{"compound": "ordered LiMg0.5Zn0.5", "space_group": "Fm-3m, cubic", "method": "linear response in PBEsol", "λ": 0.50}
{"compound": "PdBi2", "space_group": "Fm-3m", "method": "linear response in PBEsol", "λ": 0.28, "expt.": "PdBi2 (alpha, monoclinic centrosymmetric, C2/m): electron–phonon coupling constant = 0.54 (single crystal, by McMillan's formula, heat capacity with McMillan analysis)"}
{"compound": "rocksalt lanthanum monoxide", "space_group": "Fm-3m, cubic", "method": "linear response in PBEsol", "λ": 0.57, "expt.": "electron–phonon coupling constant = 0.68 (polycrystal, by McMillan's formula, McMillan equation)"}
{"compound": "PdNa2H5", "space_group": "P4/mmm, tetragonal", "method": "linear response in r²SCAN", "λ": 0.21}
{"compound": "thallium monoselenide", "space_group": "R-3m, rhombohedral", "method": "linear response in r²SCAN", "λ": 0.45}
{"compound": "IrMo2B2", "space_group": "Immm, orthorhombic", "method": "linear response in r²SCAN", "λ": 0.56}
{"compound": "SrLaRh4", "space_group": "F-43m", "method": "linear response in r²SCAN", "λ": 0.47}
{"compound": "ScZrN", "space_group": "R3m", "method": "linear response in PBEsol", "λ": 0.28}
{"compound": "SrMg2Pt", "space_group": "Cmcm", "method": "linear response in PBEsol", "λ": 0.31}
{"compound": "TlRh2Mg", "space_group": "Fm-3m, cubic", "method": "linear response in PBEsol", "λ": 0.10}
{"compound": "Sc2TcIn", "space_group": "P4/mmm", "method": "linear response in PBEsol", "λ": 0.70}
{"compound": "Ru2Tc2AcGe2", "space_group": "Cmmm, orthorhombic", "method": "linear response in PBEsol", "λ": 0.18}